Computed values

formula	symmetry	system	functional	remark	result	measured
InYSe2	C2/c	-	DFT-PBEsol	doubtful: it relaxed to a cell whose proportions differ from the given one's by over 8%	average DOS within approximately ±0.2 eV of the Fermi level 0.368 states/eV per atom	-
Hg7 Mg1 S4 Se4	P3m1, #156	-	DFT-HSE06	-	calculated band gap 0.23 eV	-
CaNiCoC2	I-4m2	-	DFT-r2SCAN	-	single-crystal elastic constant C33 207.1 GPa; single-crystal elastic constant C44 21.10 GPa; ν (Hill average) 0.341; longitudinal acoustic velocity (polycrystalline average) 6.261 km/s; transverse acoustic velocity vT in polycrystalline form 3.076 km/s; Debye temperature from elastic wave velocities 455.9 K	-
Nb-Pt compound NbPt	P2/m, #10	lattice fixed to that of NbRh	DFT-PBEsol	-	average DOS within approximately ±0.2 eV of the Fermi level 0.605 states/eV per atom	-
BaBiO3	Pm-3m	-	DFT-PBEsol	-	reflectance at 589 nm 7.099 %; real refractive index (589 nm) 1.697; extinction coefficient κ (λ = 589 nm) 0.180; real refractive index (193 nm) 2.298; extinction coefficient κ (λ = 193 nm) 1.376	-
N2 O1 Ta1 Y1	P4mm, #99	at 2.5 GPa	DFT-HSE06	-	calculated band gap 1.97 eV	N2 O1 Ta1 Y1 (alloy, Pnma) at ambient pressure: band gap = 2.1 eV (diffuse reflectance)
O3 Pd1 Te1	P2₁/m, #11	-	r2SCAN+rVV10	-	hole effective mass (harmonic mean over directions) 1.522 mₑ; median optical transition energy 5.276 eV	-
Bi₈Te₃ (bismuth telluride)	R-3m, #166	at 2 GPa	DFT-PBEsol	-	volume 32.6 Å3/atom	-